Simulation summary

1. VPt₈, (110)-oriented film, about 12 Å thick, with Pd for the outermost Pt: PBEsol+DMFT max. long-lived d moment (PM state) 0.368 μ_B, largest equal-time local magnetic moment of any d shell 1.907 μ_B, quasiparticle mass enhancement factor m*/m_b 1.085
2. TaPt12Al3 (space group P4/mmm), neutral Ta-on-Al antisite (site 1 of 2), 32-atom cell, from the pure elements: PET-OMat-S (machine-learned potential) formation energy E_f -0.19 eV
3. RbTlTaSBr₅ (space group Imm2): PET-MAD-S 1.6 (machine-learned potential) volume 31.6 Å^3/atom
4. Ti4CrAlC2 (space group P-6m2): HSE06 D(E) averaged from about 0.2 eV below to about 0.2 eV above E_F 0.357 states/eV per atom, spin polarization near E_F 29.34 %, maximum local spin moment 3.300 μ_B
5. Hf5GaSb3 (space group P63/mcm), Bi substituting for Sb, 1 in 12: r2SCAN D(E) averaged from about 0.4 eV below to about 0.4 eV above E_F 0.379 states/eV per atom
6. TaPt (space group P4/nmm), (110) slab, 9.4 Å film: HSE12s (remark: doubtful: it includes the strain energy of another functional's geometry) surface energy 2.32 J/m2
7. Cu₈Si₃Ge (space group I4mm): PBEsol D(E) averaged from about 0.4 eV below to about 0.4 eV above E_F 0.323 states/eV per atom, energy relative to the composition-weighted average of Cu₂Ge and Cu₂Si in their P4/nmm forms 3.733 meV/atom
8. B2 RhGa (space group Pm-3m), (110) surface, 10.6 Å film: PBEsol workfunction 4.94 eV
9. MoSi₇C₈ (space group I4̄m2), Ge_{Si} center (site 1 of 2), 1 in 14: r2SCAN substitution energy 1.29 eV
10. MoPd₈ (space group I4/mmm), (110) slab, 11.6 Å film: PET-OMAD-S (machine-learned potential) surface energy 1.64 J/m2
11. Cs₃Na₃As₂ (space group R3̄m): HSE06 calculated largest gap near E_F 0.780 eV, calculated gap between the highest occupied and lowest unoccupied levels 0.780 eV
12. LaZnAl (space group P4/nmm), Y substituting for La, 25% Y: r2SCAN D(E) averaged from about 0.4 eV below to about 0.4 eV above E_F 0.738 states/eV per atom
13. KBiS2 (space group P-3m1), (11-20) surface, 8.1 Å film: PBEsol calculated direct band gap 1.852 eV; vs measured: bulk KBiS2 (alloy, Fm-3m): band gap 1.23 eV (diffuse reflectance)
14. Ta₂VC₂ (space group R3̄m): HSE06 (remark: doubtful: it includes the strain energy of another functional's geometry) E_f -0.68 eV atom⁻¹
15. Ce₂N₂Se (space group P3̄m1), (112̄0) slab, 3.9 Å film: HSE06 calculated direct band gap 2.601 eV
16. Ti₂CGe (space group R3̄m), Vac_{C} (q = 0) center, 28-atom cell: PBEsol D(E) averaged from about 0.4 eV below to about 0.4 eV above E_F 0.566 states/eV per atom
17. Y8Sb3Te4 (space group C2/m), P substituting for Te (site 3 of 3), 1 in 8: r2SCAN+SOC D(E) averaged from about 0.4 eV below to about 0.4 eV above E_F 0.433 states/eV per atom
18. chalcopyrite silver aluminum disulfide, O_{S} center, 1 in 16: HSE06 a 5.744 Å, c 10.23 Å, average of the 4 shortest interatomic distances from the doping site 2.503 Å, change in average atomic volume -1.177 %
19. Sr2PdAl (space group R3m), (11-20) surface, 17.4 Å film: HSE06 calculated VBM–CBM gap 0.00 eV
20. Cd₃Zn₂S₂Se₃ (space group R3m), Te_{S} center (next to 3 Cd and 1 Zn), 25% Te: r2SCAN a 4.161 Å, c 51.76 Å, average of the 4 shortest interatomic distances from the doping site 2.714 Å, change in average atomic volume 3.716 %
21. La2I5 (space group P21/m): SOGGA D(E) averaged from about 0.4 eV below to about 0.4 eV above E_F 0.527 states/eV per atom
22. B₄CO₄, (110)-oriented film, about 12 Å thick (on the ordered crystal's own axes): BLYP IP 6.79 eV
23. Sc₂CuGa₂ (space group C2/m), (010) slab, 8.2 Å film: PET-OMat-S (machine-learned potential) surface energy 1.41 J/m2
24. NbRh₂Al (space group P4/mmm): TM (remark: doubtful: it includes the strain energy of another functional's geometry) E_f -0.78 eV atom⁻¹